Simulation summary

Compound, Space group, Method, Result, experimental value
Tm2S3, Ia-3, optB88-vdW, unit cell dimension a 12.506 Å, a = 12.489 Å (diffraction)
monoclinic Li₂In₂SiSe₆, "Cc, #9", vdW-DF2, unit cell dimension a 13.178 Å; lattice constant b 7.609 Å; c-axis lattice parameter 13.148 Å; unit cell parameter beta 110.14 °, "a = 12.621, b = 7.379, c = 12.58 Å (single crystal, 296 K, single-crystal diffraction, on the paper's own axes)"
monoclinic Re₄Si₇, "Cm, #8", revPBE+D3, unit cell dimension a 22.875 Å; lattice constant b 3.105 Å; c-axis lattice parameter 8.246 Å; unit cell parameter beta 92.45 °, -
cubic BaSnO3, Pm-3m, PBE0, unit cell dimension a 4.121 Å, a = 4.116 Å (cubic)